{"formula": "Ca3MoO6", "sg": "R-3", "xc": "r2SCAN", "remark": "without LO-TO splitting", "highest-frequency Γ mode without LO–TO splitting [1/cm]": 778}
{"formula": "La4Co2Sn5", "sg": "Amm2", "xc": "r2SCAN", "volumetric mass density [g/cm³]": 6.68, "formation energy with respect to competing phases [meV per atom]": 170, "E_coh per atom [eV per atom]": 4.32, "N(EF) [per eV per atom]": 0.59}
{"formula": "Sc4Bi3Se", "sg": "Cmmm", "xc": "r2SCAN+rVV10", "remark": "100% if the elements aren't told apart", "area fraction of the dominant facet family in the Wulff shape [%]": 69}
{"formula": "RaMn2As2", "sg": "I4/mmm", "xc": "r2SCAN", "net magnetic moment μ [μ_B/atom]": 0.0}
{"formula": "BaMg11", "sg": "I41/amd", "case": "(110) surface", "xc": "r2SCAN", "E_surf [J m⁻²]": 0.8}
{"formula": "KPd2Se3", "sg": "P-3m1", "case": "neutral missing Se atom (v_Se), Se-rich", "xc": "r2SCAN", "formation energy E_f [eV]": 2.1}
{"formula": "K2HgGeTe4", "sg": "I-42m", "case": "(110) face", "xc": "r2SCAN+rVV10", "remark": "may be polar", "E_surf [J m⁻²]": 0.6}
{"formula": "rock salt calcium telluride", "xc": "HSE06+D3", "calculated direct gap Eg^dir [eV]": 3.43, "calculated Eg (with SOC) [eV]": 1.81, "volumetric mass density [g/cm³]": 4.58, "formation energy with respect to competing phases [meV per atom]": -968, "experimental value": "optical gap = 4.1 eV, density = 4.33 g/cm³ (B1)"}
{"formula": "Mg8ZnN6", "sg": "C222", "xc": "HSE06", "calculated direct gap Eg^dir [eV]": 2.12, "volumetric mass density [g/cm³]": 3.06, "formation energy with respect to competing phases [meV per atom]": 249}
{"formula": "Al2SiTe", "sg": "Pna21", "xc": "the study of doping limits (r2SCAN, against HSE06's band edges)", "p-type doping limit above the VBM [eV]": 0.36, "n-type doping limit below the conduction band minimum [eV]": 0.22}
{"formula": "La3Cu28TiO48", "sg": "P1", "xc": "r2SCAN+U", "calculated band-gap energy [eV]": 0.2}
{"formula": "Ag2CdSnSeS3", "sg": "Cm", "case": "(111) face", "xc": "r2SCAN", "E_surf [J m⁻²]": 0.4}
{"formula": "GeC6P2H18Cl4", "sg": "P21/c", "case": "(11-2) face", "xc": "r2SCAN+rVV10", "E_surf [J m⁻²]": 0.2}
{"formula": "HgReO4", "sg": "P21/c", "xc": "HSE06", "calculated band-gap energy [eV]": 3.6}
{"formula": "HfNbTe4", "sg": "P-3m1", "xc": "r2SCAN+rVV10", "V/N [Å3/atom]": 29}
{"formula": "γ-lithium beryllium silicate", "xc": "r2SCAN", "net magnetic moment μ [μ_B/atom]": 0.0}
{"formula": "Hf3NiSi3", "sg": "C2/m", "case": "(20-1) face, no spin", "xc": "r2SCAN", "work function φ [eV]": 3.3}
{"formula": "alpha-molybdenum monoboride", "xc": "r2SCAN", "volumetric mass density [g/cm³]": 8.61, "formation energy with respect to competing phases [meV per atom]": -107, "E_coh per atom [eV per atom]": 6.42, "N(EF) [per eV per atom]": 0.31, "experimental value": "density = 8.77 g/cm³ (tetragonal, X-ray density)"}
{"formula": "Mg2GeS4", "sg": "Pnma", "case": "Li on Mg's site", "xc": "the study of a defect (r2SCAN, against HSE06's band edges)", "formation energy of the dopant with the Fermi level at midgap [eV]": 0.25}
{"formula": "Lu2MoO6", "sg": "C2/c", "xc": "HSE06, of the electrons alone, at long wavelengths", "birefringence Δn": 0.073, "refractive index n": 2.038}
{"formula": "ZrFe5Si3", "sg": "Pnma", "xc": "r2SCAN", "site magnetic moment (max.) [μB]": 2.52, "magnetization [T]": 0.33, "magnitude of the spin polarisation P at the Fermi energy [%]": 4, "energy by which FM order is favored over the best competing order [meV per magnetic atom]": -18}
{"formula": "SrGa2As2", "sg": "P2/m", "xc": "HSE06", "net magnetic moment μ [μ_B/atom]": 0.0}
{"formula": "LaPd2Al10", "sg": "Fmmm", "xc": "r2SCAN", "shear modulus μ [GPa]": 49, "Young's modulus E [GPa]": 126}
{"formula": "cubic zirconium tungstate", "sg": "P213", "xc": "r2SCAN", "formation energy from the elements [eV per atom]": -2.7}
{"formula": "ScSnH", "sg": "P-6m2", "xc": "RPA on RPBE's orbitals, for r2SCAN's lowest face", "RPA surface energy [J m⁻²]": 0.97}
{"formula": "LiSb2Te4", "sg": "R-3m", "case": "(0001) face", "xc": "r2SCAN+D4", "E_surf [J m⁻²]": 0.1}
{"formula": "Li5Mg", "sg": "Amm2", "xc": "r2SCAN+rVV10", "formation energy from the elements [eV per atom]": 0.0}
{"formula": "Fe3InGe2", "sg": "P6/mmm", "case": "(0001) face", "xc": "RPBE", "RPBE-calculated hydrogen adsorption energy ΔE_H* [eV]": -0.71, "adsorption energy of OH calculated with the RPBE functional [eV]": -0.23, "RPBE adsorption energy difference ΔE_H − ΔE_OH [eV]": -0.48}
{"formula": "Ag7CuCd16Al8S32", "sg": "I-42m", "xc": "r2SCANh", "V/N [Å3/atom]": 23}
{"formula": "LiNbWO6", "sg": "R3", "xc": "r2SCAN", "formation energy from the elements [eV per atom]": -2.6}
{"formula": "double perovskite Sr2ZnUO6", "xc": "PBEsol", "bulk modulus [GPa]": 125}
{"formula": "InGa7Al24N32", "sg": "Cm", "xc": "r2SCANh", "formation energy from the elements [eV per atom]": -1.4}